Computed values

Formula, Space group, Case, Method, Remark, Result, experimental value
Ta2Ni2Zn3, C2/m, -, PBEsol+DMFT, -, maximum long-time d-shell magnetic moment in the paramagnetic phase 0.042 μB; maximum short-time (τ = 0) d-shell moment 1.009 μB; quasiparticle mass enhancement 1.090, -
tetragonal Cs2Cd2PBi, "P4mm, No. 99", -, r²SCAN, -, mass per unit volume 5.887 g/cm³; ⟨dNN⟩ 3.145 Å; unit cell dimension a 4.806 Å; unit-cell edge length c 8.922 Å; avg. NN distance at the P site (4 neighbors) 2.811 Å, -
TiGeO4, P21/c, -, SCAN, -, conduction-band effective mass 1.28 mₑ, -
trigonal Sn2AgAuCu, "P3m1, No. 156", -, PET-OMat-S (machine-learned potential), doubtful: the cell is unstable against strain in DFT, elastic modulus C11 66.93 GPa; elastic modulus C12 79.84 GPa; elastic modulus C13 57.86 GPa; elastic modulus C33 117.3 GPa; elastic modulus C44 4.94 GPa, -
tetragonal Fe5Si, "P4/mmm, No. 123", -, GGA-PBEsol, doubtful: it relaxed to a cell whose proportions differ from the given one's by over 8%, magnetization M 1.5 μB per atom, -
cubic AlCoRuZr, "F-43m, No. 216", -, HSEsol, doubtful, "calculated direct gap Eg,dir 0.671 eV", -
orthorhombic PtTi5, "Cmmm, No. 65", +3% [010] uniaxial strain, r²SCAN, -, DOS within ~0.2 eV of EF 1.103 states/eV per atom; total energy per atom referenced to zero strain 6.252 meV atom⁻¹; uniaxial stress (tension positive) 4.820 GPa, -
rhombohedral GaLuB2O6, "R-3, No. 148", -1.5% (0001) biaxial strain, r²SCAN, -, εzz (z normal to the (0001) plane) 1.567 %, -
tetragonal Au4Ge, "P4/nbm, No. 125", -, PBEsol+SOC, -, atomic volume 18 Å³ per atom, -
tetragonal SnRaLiNaSe4, "I-4, No. 82", -, mTASK, -, median photon energy of the optical transitions 7.633 eV, -
orthorhombic Cu3BaO4, "Cmmm, No. 65", +2.25% [001] uniaxial strain, GGA-PBEsol, -, atomic volume 15 Å³ per atom, unstrained Cu3BaO4 (Cmmm): volume 14.97 Å³/atom (diffraction)
InGa3Tl4Se8, P3m1, -, r2SCAN+D4, doubtful: it includes the strain energy of another functional's geometry, ΔHf -0.4 eV atom⁻¹, -
tetragonal Ga2NiRu2, "I4mm, No. 107", -, v2-sregTM, -, DOS within ~0.2 eV of EF 1.212 states/eV per atom, -
Ta2Pt3, Immm, -, GGA-PBEsol, -, atomic volume 16 Å³ per atom, -
trigonal HfZr2S2Se4, "P3m1, No. 156", -, rev-vdW-DF2, -, atomic volume 24 Å³ per atom, -
MgLa2TiO6, R-3, -, RS-DDH, -, calculated energy gap 5.2 eV, -